At the PBE level, orthorhombic Ru2Ir intermetallic in No. 71 shows a mass density of 15.56 g/cm3, an avg. NN distance r_NN of 2.697 Å, a lattice parameter a of 2.705 Å, a cell parameter along the b axis of 3.829 Å, a unit-cell edge length c of 8.124 Å and a ⟨d⟩ from the Ir site to its 12 NNs of 2.709 Å.

At the PW91 level, PbSnSTe in P4/mmm shows a cell volume per atom of 31 Å³ per atom.

At the PBE level, rhombohedral cesium manganese chloride (CsMnCl3) in No. 166 (-3% [1-100] uniaxial strain) (remark: not the ground state) shows a largest local magnetic moment (spin contribution) of 4.821 μB.

According to PBE, monoclinic tantalum vanadium oxide (TaVO5) in No. 10 (lattice fixed to that of TaNbO5) has an avg. NN distance r_NN of 1.873 Å and a ⟨d⟩ from the V site to its 6 NNs of 2.019 Å.

At the PBE level, hexagonal magnesium zinc oxide (Mg2ZnO3) in No. 187 (-1% (0001) biaxial strain) shows a calculated band-gap energy of 1.9 eV.

At the GLLB-SC level, monoclinic ordered Zr0.5Ti0.5O2 in No. 11 (remark: doubtful: the cell's symmetry or starting geometry may have kept it from a lower structure) shows a calculated band-gap energy of 5.2 eV. When Zr0.5Ti0.5O2 (alloy, Pbcn) is measured, the band gap is 3.65 eV (diffuse reflectance at room temperature).

At the PBE level, rhombohedral W2RhCoAl4 intermetallic in No. 166 (at 12 GPa) shows a calculated band-gap energy of 0.0 eV.

According to PBE, trigonal AlBNP in No. 156 has a ΔH_f of -0.8 eV/atom.

At the PET-MAD-S 1.6 (machine-learned potential) level, Sn3SiGe4 in P3m1 (+1% uniaxial strain along [0001]) shows a strain energy of 0.842 meV atom⁻¹ and a uniaxial stress (+ tensile, − compressive) of 0.959 GPa.

At the revPBE level, 2H-CuInO2 in P63/mmc shows a calculated minimum direct energy gap of 0.792 eV.

At the PBEsol level, trigonal ZrTaCN in No. 156 (+1.2% [1-100] uniaxial strain) shows a cell volume per atom of 12 Å³ per atom.

According to LDA, tetragonal KZnBi intermetallic in No. 129 (remark: without LO-TO splitting) has a highest optical phonon frequency at Γ of 173 1/cm.

At the SevenNet-l3i5 (machine-learned potential) level, monoclinic AuCu5Sn6 intermetallic in No. 12 shows a cell volume per atom of 20 Å³ per atom.

According to PBEsol, cubic cadmium nickel oxide (CdNi2O4) in No. 227 (+1.5% (110) biaxial strain) has a mass density of 6.403 g/cm3, an avg. NN distance r_NN of 1.977 Å, a shortest O–X distance (X in the first shell) of 1.942 Å, a distance from O to its farthest first-shell neighbor of 2.152 Å and a strain component in the direction normal to (110) of -1.822 %.

At the SevenNet-0 (machine-learned potential) level, ScLuO3 in P-3m1 shows a cell volume per atom of 12 Å³ per atom.

According to PBE, rhombohedral ScB3P4 in No. 160 (at 3 GPa) has a lattice parameter a of 3.191 Å, a unit-cell edge length c of 37.09 Å, a mass density of 3.066 g/cm3, an avg. NN distance r_NN of 2.031 Å and an avg. 1NN shell distance (Sc site) of 2.638 Å.

At the LDA level, trigonal Ta6CN2 in No. 149 (+1.2% [0001] uniaxial strain) shows a lattice parameter a of 5.255 Å, a unit-cell edge length c of 4.941 Å, a mass density of 15.82 g/cm3, an avg. NN distance r_NN of 2.144 Å, a shortest Ta–X distance (X in the first shell) of 2.143 Å and a distance from Ta to its farthest first-shell neighbor of 2.152 Å.

According to PBE, tetragonal TiV2Sn intermetallic in No. 140 has a cell volume per atom of 17 Å³ per atom.

At the PBEsol level, orthorhombic lithium vanadium selenide (Li2VSe2) in No. 23 shows a density of states N(E) averaged over approximately E_F ± 0.4 eV of 0.432 states/eV per atom, a spin polarisation of the electronic states near the Fermi level of 47.59 %, a largest local magnetic moment (spin contribution) of 1.983 μB and an energy relative to the P-4m2 ordering with 67% unlike pairs of -35.65 meV atom⁻¹.

At the r2SCAN+rVV10 level, Ga2AlP2Sb in P3m1 shows a cell volume per atom of 23 Å³ per atom.

At the PBE+SOC level, a freestanding sheet of hafnium telluride (HfTe2) shows a density of states N(E) averaged over approximately E_F ± 0.2 eV of 0.318 states/eV per atom.

At the PBEsol level, monoclinic Pb4SSe2Te in No. 8 (-0.75% (100) biaxial strain) shows a strain energy of 0.738 meV atom⁻¹ and an average in-plane stress (tensile positive) of -0.527 GPa.

At the PBE level, BaSrHfNbO6 in P4/nmm shows a mass density of 6.997 g/cm3, an avg. NN distance r_NN of 2.211 Å, a lattice parameter a of 5.835 Å and a unit-cell edge length c of 8.257 Å.

At the PET-MAD-S 1.6 (machine-learned potential) level, tetragonal SnPbF2I2 in No. 99 shows a ΔH_f of -1.6 eV/atom.

According to RPBE, monoclinic iron cobalt nickel boride (FeCo2NiB2) in No. 8 has a magnetization M of 0.6 Bohr magnetons per atom.

According to PBE, tetragonal Sc2PBr in No. 123 has a cell volume per atom of 19 Å³ per atom.

At the HSE06 level, Al4P3As in Amm2 shows a calculated band-gap energy of 2.1 eV.

According to PBE, cubic MnRhCd2 intermetallic in No. 225 (at 3 GPa) has a lattice parameter a of 6.445 Å, a mass density of 9.496 g/cm3 and an avg. NN distance r_NN of 2.791 Å.

According to PBE, rhombohedral TiSi3O8 in No. 166 (12% unlike-species pairs, R3m ordering) has an energy relative to the R3m ordering with 50% unlike pairs of 17.42 meV atom⁻¹.

At the PBE level, LuPrSn6 in P4/mmm (+1.6% biaxial strain in the (001) plane, other dimensions held) shows a density of states N(E) averaged over approximately E_F ± 0.2 eV of 0.955 states/eV per atom, a spin polarisation of the electronic states near the Fermi level of 44.26 %, a largest local magnetic moment (spin contribution) of 2.121 μB, a strain energy of 4.141 meV atom⁻¹ and an average in-plane stress (tensile positive) of 1.697 GPa.

According to LDA, Ba3Ca in Pm-3m (remark: doubtful: it includes the strain energy of another functional's geometry) has a ΔH_f of 0.1 eV/atom.

At the LDA level, a sheet of CdSeMoO6 (+0.5% biaxial strain in its plane) shows a strain energy of 0.351 meV atom⁻¹ and an average in-plane stress (tensile positive) of 0.755 N/m.